First-principles data

stannite Cu2ZnGeSe4 (I-42m) / r2SCAN / average volume per atom: 21.8 Å³ per atom [experiment: volume 21.73 Å³/atom (diffraction)]
NaCl-type hafnium monocarbide / revPBE / average volume per atom: 12.7 Å³ per atom
orthorhombic chromium(II) orthosilicate (#70) / optB88-vdW / average volume per atom: 11.0 Å³ per atom [experiment: volume 10.89 Å³/atom (diffraction)]
2H-gallium(II) sulfide / LAK / average volume per atom: 22.9 Å³ per atom [experiment: volume 21.57 Å³/atom (diffraction)]